Simulation summary

A nanosheet of monoclinic Hf1 S2 Se2 Ti1 (Pm) (2L) was studied in HSE06+D3, where its calculated direct band gap equals 0.700 eV.

A (100) slab of tetragonal Cd2 Se1 Te1 (P4/nmm) (d_slab = 4.2 Å) was studied in sX-LDA, where its calculated direct band gap equals 1.049 eV.

Within HSE06, a (110) slab of monoclinic Ag2 O2 Pd1 (C2/m) (d_slab = 8.5 Å) is found to have a calculated direct band gap of 1.160 eV.

A (100) slab of monoclinic Ag2 Ga1 In1 Se2 Te2 (C2) (d_slab = 9.3 Å) was studied in HSE06 (remark: doubtful: the cells may differ in a second way, such as a distortion that only some of them made, so their differences needn't come from the stated change), where its calculated direct band gap equals 2.341 eV.

Within HSE06+D3(BJ), a nanosheet of trigonal Bi1 Ge1 Te3 (P-31m) (3L) is found to have a calculated direct band gap of 1.157 eV.

orthorhombic Br1 Cs1 I2 (Pnma) was studied in PBEsol+D3(BJ), where its calculated direct band gap equals 1.992 eV.

Within sX-LDA, rhombohedral O3 Si1 Zn1 (R3m) is found to have a calculated direct band gap of 4.581 eV.

A (11-20) slab of rhombohedral Mg2 S4 Te1 Zn3 (R3m) (d_slab = 3.9 Å) was studied in r2SCAN+rVV10, where its calculated direct band gap equals 3.066 eV.

Within r2SCAN, a slab cut parallel to the (010) plane of B1 Br1 Mg2 N2 (ca. 10 Å thick, outermost boron exchanged for phosphorus) is found to have a calculated direct band gap of 2.335 eV.

Within TASK, the (110) surface of Ba2SeTe (P4/mmm) (13.5 Å film) is found to have a calculated direct band gap of 3.190 eV.

Within HSE06, a sheet of W2SeTe3 (P21/m) (1 layer) is found to have a calculated direct band gap of 1.574 eV.

A (100) slab of tetragonal Ag2 Al1 B1 Se4 (I-4) (d_slab = 8.6 Å) was studied in PBEsol, where its calculated direct band gap equals 1.246 eV.

MgSnSb2 (I-42d) was studied in HISS, where its calculated direct band gap equals 1.282 eV.

A (11-20) slab of rhombohedral Al4 In1 N2 P3 (R3m) (d_slab = 7.3 Å) was studied in HSE06, where its calculated direct band gap equals 1.929 eV.

A (010) slab of monoclinic Cd1 Cu2 S1 Se3 Si1 (Cm) (d_slab = 8.0 Å) was studied in N12-SX, where its calculated direct band gap equals 2.244 eV.

The (100) surface of CdSnO3 (Pnma) (8.4 Å film) was studied in LDA, where its calculated direct band gap equals 0.804 eV. As measured, bulk CdSnO3 (Pnma) has a band gap of 3.0 eV (powder).

Within HISS, orthorhombic As2 B5 P1 Sb2 (Imm2) is found to have a calculated direct band gap of 1.335 eV.

A (110) film of Cs2Ga2As2O (about 8 Å thick (on the ordered crystal's own axes)) was studied in HSE06, where its calculated direct band gap equals 2.104 eV.

Within PBEsol, a (010) slab of monoclinic F6 K3 La1 (C2/m) (d_slab = 13.3 Å) is found to have a calculated direct band gap of 5.414 eV.

Within HSE06, a (100) slab of tetragonal Cd1 Sn4 Te5 (I4/m) (d_slab = 9.8 Å) is found to have a calculated direct band gap of 0.964 eV.

Within r2SCAN, a (010) slab of orthorhombic Cs1 O3 V1 (Pbcm) (d_slab = 12.1 Å) is found to have a calculated direct band gap of 3.340 eV.

Within HSE06, the (001) surface of LuBiO4 (P2/c) (8.1 Å film) is found to have a calculated direct band gap of 2.473 eV.

Within r2SCAN+SOC, CsLaSTe (R3m) is found to have a calculated direct band gap of 2.312 eV.

A sheet of HBiSe2O6 (Cmc21) (1 layer) was studied in PBEsol+D3(BJ), where its calculated direct band gap equals 3.621 eV.

Within HSE06+D3, a nanosheet of monoclinic Ga5 In1 Se5 Te1 (Cm) (1-layer slab) is found to have a calculated direct band gap of 2.591 eV.

A (100) slab of orthorhombic Ag2 S3 (Fdd2) (d_slab = 12.0 Å) was studied in HSE06, where its calculated direct band gap equals 1.955 eV.

A (001) slab of tetragonal Li2 O1 (P4_2/mnm) (d_slab = 4.6 Å) was studied in HSE06, where its calculated direct band gap equals 4.092 eV.

Within HSE06+D3, a sheet of SiTe (Cmc21) (2 layers) is found to have a calculated direct band gap of 1.172 eV.

tetragonal Al2 As2 In1 Sb1 (I-4m2) was studied in TASK, where its calculated direct band gap equals 1.943 eV.

Within HSE06, monoclinic H1 I1 O1 Pb1 (C2/m) is found to have a calculated direct band gap of 3.140 eV.

Within HSE06, Ca2MgSbBi (Cmc21) is found to have a calculated direct band gap of 1.170 eV.

Within HSEsol, a nanosheet of monoclinic Hf1 Pt1 Se6 Sn1 (Cm) (1-layer slab) is found to have a calculated direct band gap of 1.833 eV.